Simulation summary

At the r2SCAN meta-GGA level, ThSe [P4/nmm, No. 129] shows a resistivity at 300 K of a square wire 8 nm wide in r2SCAN of 35.5 μΩ cm.
At the r2SCAN meta-GGA level, Ga2SiO5 [Pnnm, No. 58] shows a calculated band gap of 4.20 eV.
At the r2SCAN meta-GGA level, NaSnS2 [I-42m] shows a calculated band gap of 1.94 eV.
At the DD-r2SCANH with spin-orbit coupling level, Hg2AsCl [Pmma] shows a calculated band gap of 1.39 eV.
At the r2SCAN+rVV10, from the optical spectrum level, ZnBN [P-6m2, No. 187] shows a plasma energy of the free electrons of 5.13 eV.
According to PBE0 with 16% exact exchange, Hg2Ta2O7 pyrochlore (share: 16) has a band gap by PBE0 with 16% exact exchange of 1.98 eV. When it is measured, the band gap is 1.8 eV (n-type electrode).
At the HSE06 hybrid DFT level, PbSeO3 [R3m, No. 160] shows a calculated least direct gap of 3.43 eV. As measured, PbSeO3 (P21/m) has a band gap of 3.17 eV.
According to r2SCAN+rVV10, ZnCr2Se4 [Fd-3m, No. 227] has a largest atomic moment of 2.90 μB, a magnetisation of 0.48 T and a lead of parallel spins over the best other order of 8 meV per magnetic atom. Experiment gives it an ordered moment of 3 μB (for Cr, 4.2 K) and a saturation moment per atom of 0.8571 μB (spinel, 2 K, magnetisation).
According to DFT (PBEsol), CaZnSi2 [Cmcm, No. 63] has a logarithmic mean energy of the phonons that couple of 11.6 meV, a London penetration depth without defects of 57 nm, a coherence length without defects of 352 nm, a spread of the superconducting gap over the Fermi surface of 105 % and a product of λ and the phonons' mean square energy of 247 meV².
At the r2SCAN+rVV10 level, Bi3SI3 [P21/m, No. 11] shows a volume of 38.7 Å³/atom.
According to r2SCAN meta-GGA, TaNb [Cmmm] has a density of 12.60 g/cm³, an energy above competing phases of 9 meV/atom, a cohesive energy of 7.19 eV/atom and a states at Fermi level of 1.34 per eV per atom.
At the r2SCAN+rVV10 level, CsYTe2 [P3m1, No. 156] shows a magnetic moment of 0.00 μB/atom.
According to r2SCAN+rVV10, Cs3Rb(O2)2 [Pmm2, No. 25] has a formation energy of -1.21 eV/atom.
According to HSE06 hybrid DFT, HfP2S6 [Fdd2, No. 43] has a calculated band gap of 3.24 eV.
At the r2SCAN meta-GGA level, Hf10In3Sb3 [P-62m, No. 189] shows a root-mean-square Fermi velocity of 3.33 10⁵ m/s.
According to DFT (PBEsol), the (310) surface of Sn4P3S [Pm-3m] has a surface energy of 0.52 J/m2.